DFT results

Q: What does r²SCAN give for CaCuAl4Ge2 (space group R-3m)?
A: The unit-cell parameter a is 4.108 Å, the c is 31.59 Å, the calculated density is 3.850 g cm⁻³ and the average nearest-neighbor distance ⟨dNN⟩ is 2.569 Å.

Task: estimate the HSE06+D3 result for C6Cl2N4S2 (space group P21/c) (at 4 GPa).
Answer: unit-cell parameter a 3.529 Å, b-axis lattice constant 7.244 Å, c 14.94 Å, calculated density 2.345 g cm⁻³, average nearest-neighbor distance ⟨dNN⟩ 1.431 Å and minimum distance from S to its nearest neighbors 1.577 Å
In the lab, C6Cl2N4S2 (P21/c) shows a = 3.842, b = 7.434 Å (single crystal, 293 K, single-crystal X-ray diffraction, on the paper's own axes).